r2SCAN predicts that ordered In₀.₅Al₀.₅N in R3m has a lattice constant a of 3.302 Å and a unit-cell parameter c of 32.89 Å.
HSE06 gives Ge substituting for Mg in MgTe in F-43m (1 in 27) a lattice constant a of 6.474 Å, an average of the 4 shortest interatomic distances from the doping site of 2.897 Å and a ΔV_atom/V_atom of 0.493 %.
r2SCAN predicts that iron on a lattice site in rhombohedral antimony in R-3m (substitution level 1/32) has a lattice constant a of 4.263 Å, a unit-cell parameter c of 11.64 Å, an average of the 6 shortest interatomic distances from the doping site of 2.720 Å and a ΔV_atom/V_atom of -3.321 %.
r2SCAN predicts that a substitutional hafnium impurity at the yttrium site (10-fold site) in Y₃Pd₂ in R-3 (substitution level 1/18) has a lattice constant a of 8.698 Å, a unit-cell parameter c of 16.66 Å, an average of the 10 shortest interatomic distances from the doping site of 3.095 Å and a ΔV_atom/V_atom of -1.136 %.
r2SCAN predicts that a substitutional bromine impurity at the oxygen site (site 3 of 4) in La-123 in P4mm (substitution level 1/28) has a lattice constant a of 4.001 Å, a unit-cell parameter c of 11.60 Å, an average of the 2 shortest interatomic distances from the doping site of 2.240 Å and a ΔV_atom/V_atom of 3.903 %.
PBEsol gives manganese aluminum in Pm-3m a lattice constant a of 2.913 Å. As measured, it has a = 2.98 Å (CsCl type).
r2SCAN gives Cu₂GeSeTe₂ in Cm a lattice constant a of 7.107 Å, a unit-cell edge length b of 12.41 Å, a unit-cell parameter c of 4.241 Å, a mass per unit volume of 5.904 g/cc, an average nearest-neighbour interatomic distance of 2.474 Å and a mean nearest-neighbour (NN) distance of selenium for a coordination number of 4 of 2.473 Å.
r2SCAN predicts that a substitutional tin impurity at the germanium site in copper germanium telluride in Cm (substitution level 1/5) has a lattice constant a of 7.347 Å, a unit-cell edge length b of 12.72 Å, a unit-cell parameter c of 4.303 Å, an average of the 4 shortest interatomic distances from the doping site of 2.810 Å and a ΔV_atom/V_atom of 1.386 %.
HSE06 predicts that In₃Al₂As₄Sb in Imm2 has a lattice constant a of 4.252 Å, a unit-cell edge length b of 4.269 Å, a unit-cell parameter c of 30.12 Å, a mass per unit volume of 4.980 g/cc, an average nearest-neighbour interatomic distance of 2.570 Å and a shortest interatomic distance of 2.501 Å.
PBEsol gives Ba₂SmCu₃O₆ in P4/mmm a lattice constant a of 3.838 Å, a unit-cell parameter c of 11.86 Å, a mass per unit volume of 6.766 g/cc, an average nearest-neighbour interatomic distance of 2.071 Å and a shortest interatomic distance of 1.785 Å. As measured, it has a = 3.884, c = 11.822 Å (tetragonal, oxygen-deficient).
r2SCAN gives a substitutional boron impurity at the gallium site in In₂GaAlSb₄ in P-4m2 (substitution level 1/4) a lattice constant a of 4.450 Å, a unit-cell parameter c of 25.26 Å, an average of the 4 shortest interatomic distances from the doping site of 2.378 Å and a ΔV_atom/V_atom of -2.500 %.
PBEsol gives Y₆NiSn₂ in P-62m a lattice constant a of 8.553 Å and a unit-cell parameter c of 3.697 Å.
r2SCAN gives Hf substituting for Ta in TaCoSi in Pnma (1 in 8) a lattice constant a of 6.201 Å, a unit-cell edge length b of 3.647 Å, a unit-cell parameter c of 6.986 Å, an average of the 11 shortest interatomic distances from the doping site of 2.750 Å and a ΔV_atom/V_atom of 1.011 %.
r2SCAN gives CdSb₂ in P-3m1 a lattice constant a of 4.200 Å, a unit-cell parameter c of 5.545 Å, a mass per unit volume of 6.977 g/cc, an average nearest-neighbour interatomic distance of 3.022 Å and a shortest interatomic distance of 2.994 Å.
r²SCAN+rVV10 gives TaNbW₂S₈ in P3m1 a lattice constant a of 3.248 Å and a unit-cell parameter c of 24.71 Å.
r2SCAN gives a substitutional cadmium impurity at the indium site in InB₃P₂As₂ in Amm2 (16.7% Cd-doped) a lattice constant a of 3.469 Å, a unit-cell edge length b of 7.196 Å, a unit-cell parameter c of 10.32 Å, an average of the 4 shortest interatomic distances from the doping site of 2.392 Å and a ΔV_atom/V_atom of -0.498 %.
r2SCAN gives V₄GeSe₈ in F-43m a lattice constant a of 10.38 Å. As measured, it has a = 10.159 Å (300 K, X-ray powder diffraction).
rVV10 gives a substitutional sulfur impurity at the bromine site (site 2 of 2) in FeZrBr₆ in C2/m (substitution level 1/24) a lattice constant a of 6.572 Å, a unit-cell edge length b of 11.39 Å, a unit-cell parameter c of 6.209 Å, an average of the 2 shortest interatomic distances from the doping site of 2.331 Å and a ΔV_atom/V_atom of -1.224 %.
r2SCAN predicts that a substitutional copper impurity at the nickel site in RhNiSi₂ in P4mm (substitution level 1/8) has a lattice constant a of 3.189 Å, a unit-cell parameter c of 4.899 Å, an average of the 10 shortest interatomic distances from the doping site of 2.588 Å and a ΔV_atom/V_atom of 0.513 %.
r2SCAN predicts that a substitutional tungsten impurity at the molybdenum site in TaVMoRu in P4mm (substitution level 1/8) has a lattice constant a of 3.110 Å, a unit-cell parameter c of 6.231 Å, an average of the 14 shortest interatomic distances from the doping site of 2.873 Å and a ΔV_atom/V_atom of 0.077 %.
HSE06 predicts that aluminum phosphide in P4₂/mnm has a lattice constant a of 6.646 Å, a unit-cell parameter c of 3.894 Å, a mass per unit volume of 2.238 g/cc, an average nearest-neighbour interatomic distance of 2.355 Å and a shortest interatomic distance of 2.355 Å. Experimentally, AlP (cubic, F-43m) has a density of 2.4 g/cm³ (300 K).
r2SCAN gives MgLa₂Pd₃As₄ in P-4m2 a lattice constant a of 4.425 Å and a unit-cell parameter c of 10.39 Å.
r²SCAN+D3(BJ) gives I substituting for Te (site 1 of 3) in W2Mo2S5Te3 in Pm (1 in 6) a lattice constant a of 5.697 Å, a unit-cell edge length b of 3.293 Å, a unit-cell parameter c of 13.09 Å, an average of the 3 shortest interatomic distances from the doping site of 2.782 Å and a ΔV_atom/V_atom of -0.252 %.
r2SCAN gives a sheet of Cu2CrS4 a lattice constant a of 5.242 Å and a z_max − z_min of the atomic positions of 2.549 Å.
r2SCAN predicts that Rb₄Zn₂PbSn in Amm2 has a lattice constant a of 6.746 Å, a unit-cell edge length b of 11.45 Å and a unit-cell parameter c of 8.302 Å.
r2SCAN gives a substitutional gold impurity at the palladium site in Ca₂PtPdSn₄ in Amm2 (substitution level 1/4) a lattice constant a of 7.445 Å, a unit-cell edge length b of 4.445 Å, a unit-cell parameter c of 11.28 Å, an average of the 9 shortest interatomic distances from the doping site of 3.015 Å and a ΔV_atom/V_atom of 0.840 %.
PBEsol gives Sr₂PrSbO₆ in P2₁/c a lattice constant a of 5.849 Å, a unit-cell edge length b of 5.974 Å and a unit-cell parameter c of 10.16 Å. When it is measured, a = 5.879 Å (powder X-ray diffraction, on the paper's own axes).
HSE06 gives a substitutional zinc impurity at the silicon site in beta-yttrium disilicate in C2/m (substitution level 1/6) a lattice constant a of 6.828 Å, a unit-cell edge length b of 9.231 Å, a unit-cell parameter c of 4.816 Å, an average of the 4 shortest interatomic distances from the doping site of 1.913 Å and a ΔV_atom/V_atom of 3.518 %.
r2SCAN gives Rb₂LaBiSe₄ in P2/m a lattice constant a of 7.606 Å, a unit-cell edge length b of 4.398 Å and a unit-cell parameter c of 8.362 Å.
r2SCAN predicts that MnGa₂S₃Te in P1 has a lattice constant a of 5.561 Å, a unit-cell edge length b of 5.760 Å and a unit-cell parameter c of 6.502 Å.
PBEsol predicts that a substitutional cobalt impurity at the rhodium site (next to 8 Hf and 6 Rh) in Hf₄MnRh₃ in P4/mmm (substitution level 1/12) has a lattice constant a of 3.205 Å, a unit-cell parameter c of 12.70 Å, an average of the 14 shortest interatomic distances from the doping site of 2.944 Å and a ΔV_atom/V_atom of -0.606 %.
r2SCAN gives β-silicon carbide a lattice constant a of 13.07 Å. As measured, it has a = 4.35 Å (fcc).